DFT results

Zn2GaO2N in Cmc21 by DFT (r2SCAN) => net magnetic moment 0.00 μB per atom
CsF6MgV in Imma by r²SCAN+U (remark: without scattering by spins) => lattice thermal conductivity along a at 300 K by the Boltzmann equation in r2SCAN+U 1.89 W/(m K), lattice thermal conductivity along b at 300 K by the Boltzmann equation in r2SCAN+U 1.62 W/(m K), lattice thermal conductivity along c at 300 K by the Boltzmann equation in r2SCAN+U 1.45 W/(m K), lattice thermal conductivity in its best direction at 300 K by the Boltzmann equation in r2SCAN+U 1.89 W/(m K), mean lattice thermal conductivity with one isotope of each element at 300 K by the Boltzmann equation in r2SCAN+U 1.66 W/(m K)
AlInS4Zn in I-4 by hybrid DFT (HSE06) => theoretical least direct gap 3.30 eV, theoretical band gap with spin-orbit coupling 3.27 eV, density 3.46 g/cm³, energy above competing phases 1 meV/atom
ScSe3Y in Cmcm by DFT (r2SCAN) => volume 23.7 Å³ per atom
BeSnAsP in Cc by DFT (r2SCAN) => lattice thermal conductivity along a at 300 K by the Boltzmann equation in r2SCAN 27.69 W/(m K), lattice thermal conductivity along b at 300 K by the Boltzmann equation in r2SCAN 27.49 W/(m K), lattice thermal conductivity along c at 300 K by the Boltzmann equation in r2SCAN 28.76 W/(m K), free path beyond which half of the heat is carried at 300 K by the Boltzmann equation in r2SCAN 460.7 nm, mean lattice thermal conductivity with one isotope of each element at 300 K by the Boltzmann equation in r2SCAN 29.57 W/(m K), share of the heat-carrying phonons' scattering that is by four-phonon collisions at 300 K by the Boltzmann equation in r2SCAN 6.0 %
CuGa2AsSe2 in I-4m2, temperature: 300, mass of: Cu, mass: 107.9 by Boltzmann equation in r²SCAN+rVV10, with Cu's mass set to 107.9 => share of the lattice thermal conductivity that is tunnelling between modes at 300 K by the Boltzmann equation in r2SCAN, with one element's mass changed 1.00 %, share of the heat-carrying phonons' scattering that is by four-phonon collisions at 300 K by the Boltzmann equation in r2SCAN, with one element's mass changed 14.0 %, free path beyond which half of the heat is carried at 300 K by the Boltzmann equation in r2SCAN, with one element's mass changed 126.3 nm, lattice thermal conductivity along a at 300 K by the Boltzmann equation in r2SCAN, with one element's mass changed 8.67 W/(m K), lattice thermal conductivity along b at 300 K by the Boltzmann equation in r2SCAN, with one element's mass changed 8.67 W/(m K), lattice thermal conductivity along c at 300 K by the Boltzmann equation in r2SCAN, with one element's mass changed 4.84 W/(m K)
Cu3EuO7Sr2 in Pmmm by DFT (r2SCAN) => volume 12.6 Å³ per atom
RbEr2Cu3S5 in Cmcm by DFT (r2SCAN) => volume 20.1 Å³ per atom [observed: volume = 20.28 Å³/atom (diffraction)]
S3TeZn4 in R3m, temperature: 300, grain: 20, mass of: Te, mass: 65.0 by Boltzmann equation in r²SCAN+rVV10, with Te's mass set to 65 => mean lattice thermal conductivity at 300 K by the Boltzmann equation in r2SCAN, with one element's mass changed 14.40 W/(m K), lattice thermal conductivity in its best direction at 300 K by the Boltzmann equation in r2SCAN, with one element's mass changed 15.08 W/(m K), lattice thermal conductivity in its worst direction at 300 K by the Boltzmann equation in r2SCAN, with one element's mass changed 13.06 W/(m K), ratio of the best direction's lattice thermal conductivity to the worst's at 300 K by the Boltzmann equation in r2SCAN, with one element's mass changed 1.15, mean lattice thermal conductivity with one isotope of each element at 300 K by the Boltzmann equation in r2SCAN, with one element's mass changed 15.02 W/(m K), mean width of the phonons, as a share of their frequency, at 300 K by the Boltzmann equation in r2SCAN, with one element's mass changed 2.10 %
c-Si by HSE06+D3 => theoretical least direct gap 3.33 eV, density 2.38 g/cm³, energy above competing phases 0 meV/atom [observed: smallest direct gap = 3.4 eV (300 K), density = 2.33 g/cm³ (cubic, 298 K)]
CoGeMn in P63mc, temperature: 600 by Boltzmann equation in PET-OMat, on a structure that the potential relaxed and DFT didn't (remark: without scattering by electrons or spins; metallic, and in good metals electrons carry most of the heat; the lattice part leaves out scattering by electrons, so may be too high) => lattice thermal conductivity along b at 600 K by the Boltzmann equation in a learned potential 2.74 W/(m K), lattice thermal conductivity along c at 600 K by the Boltzmann equation in a learned potential 2.35 W/(m K)
CaPr2 in P63/mmc by DFT (r2SCAN) => volume 39.0 Å³ per atom
CuLaNi4 in P-6m2 by DFT (r2SCAN) => density 8.51 g/cm³, energy above competing phases 2 meV/atom, cohesive energy 4.63 eV/atom, states at Fermi level 0.74 per eV per atom
Bi5Fe2O12 in C2/m by r²SCAN+U => bulk modulus 133 GPa
Cd2O6SbSc in R3 by DFT (r2SCAN) => lattice thermal conductivity along a at 300 K by the Boltzmann equation in r2SCAN 4.54 W/(m K), lattice thermal conductivity along b at 300 K by the Boltzmann equation in r2SCAN 4.54 W/(m K), lattice thermal conductivity along c at 300 K by the Boltzmann equation in r2SCAN 4.36 W/(m K), free path beyond which half of the heat is carried at 300 K by the Boltzmann equation in r2SCAN 66.2 nm, mean lattice thermal conductivity with one isotope of each element at 300 K by the Boltzmann equation in r2SCAN 4.50 W/(m K), share of the heat-carrying phonons' scattering that is by four-phonon collisions at 300 K by the Boltzmann equation in r2SCAN 12.0 %
AlSb in F-43m by a thermal average over PBEsol's bands (fitted to HSE06's, with spin-orbit coupling) => electrons' conductivity mass on HSE06's bands 0.349 mₑ
AlGaSb2 in I-42d by G₀W₀@r²SCAN (with r²SCAN's spin-orbit coupling added) => theoretical least direct gap by G0W0 with spin-orbit coupling 1.46 eV, theoretical excess of the least direct gap over the band gap by G0W0 with spin-orbit coupling 0.11 eV
Ca3Pt3Al in Cmcm by the Boltzmann equation for a metal (r²SCAN, scaled by Ziman's formula, with PBEsol's spin-orbit correction) => phonon-limited resistivity at 77 K by Ziman's formula 5.21 μΩ cm
ludwigite-type AlBNi2O5 by Meep, on r²SCAN+U with the gap of HSE06 => wire grid's extinction ratio at 193 nm 11.0 dB, wire grid's transmittance at 193 nm 53 %
Au4Ba3Sn4 in Immm, (114) slab by DFT (r2SCAN) => surface energy 0.53 J/m²
As2Te3 in P21/c by a photodiode's simulation (drift-diffusion, with HSE06's gap and AMSET on r²SCAN's bands) => quantum efficiency at 355 nm 100 %
MnFe14Al in Cmmm, (201) surface by DFT (r2SCAN) => surface energy 2.42 J/m²
zinc-blende GaP by Boltzmann equation in the hybrid HSE06 => share of the lattice thermal conductivity that is tunnelling between modes at 300 K by the Boltzmann equation in HSE06 0.38 %, ratio of the best direction's lattice thermal conductivity to the worst's at 300 K by the Boltzmann equation in HSE06 1.00, lattice thermal conductivity in its worst direction at 300 K by the Boltzmann equation in HSE06 106.38 W/(m K), mean width of the phonons, as a share of their frequency, at 300 K by the Boltzmann equation in HSE06 0.56 %, mean lattice thermal conductivity in HSE06 at 300 K 106.38 W/(m K) [observed: thermal conductivity = 110 W/(m K) (300 K)]
Ba2HfS4 in I4/mmm by G₀W₀@r²SCAN (with r²SCAN's spin-orbit coupling added) => theoretical least direct gap by G0W0 with spin-orbit coupling 2.25 eV, theoretical excess of the least direct gap over the band gap by G0W0 with spin-orbit coupling 0.17 eV
F6Hg3S2Si in P-3m1 by the Bethe-Salpeter equation for an X-ray absorption spectrum (on r²SCAN's bands) => cross-section at the first peak of the F K edge by the Bethe-Salpeter equation 0.32 Mb
GaMnS4Sc in Pnma by hybrid DFT (HSE06) => theoretical least direct gap 2.26 eV, theoretical band gap with spin-orbit coupling 2.25 eV
AgZn2GaS4 in I-4 by TASK => theoretical excess of the least direct gap over the band gap in TASK 0.00 eV
Ga2Ge2O7 in P21/c by DFT (r2SCAN) => shear modulus 56 GPa, Young's modulus 146 GPa
B2MgNi5 in Immm, (001) slab, no spin by DFT (r2SCAN) => surface energy 2.11 J/m²
Mg2SeTe in R3m by HSE06+D3 => net magnetic moment 0.00 μB per atom
double perovskite Ba2MnMoO6 by harmonic phonons (r²SCAN+U, with PBEsol+U's Born charges) => lowest optical phonon at Γ (negative if imaginary) by r2SCAN+U 89 cm⁻¹, highest phonon at Γ without the LO shift by r2SCAN+U 775 cm⁻¹, lowest phonon among the waves that double the cell (negative if imaginary) by r2SCAN+U 79 cm⁻¹, most imaginary phonon (negative, or 0 if there is none) by r2SCAN+U 0 cm⁻¹, top of the phonon spectrum by r2SCAN+U 775 cm⁻¹, mean phonon frequency by r2SCAN+U 289 cm⁻¹
Ca2O3Zn in Cmcm by DFT (r2SCAN) => theoretical band gap 2.86 eV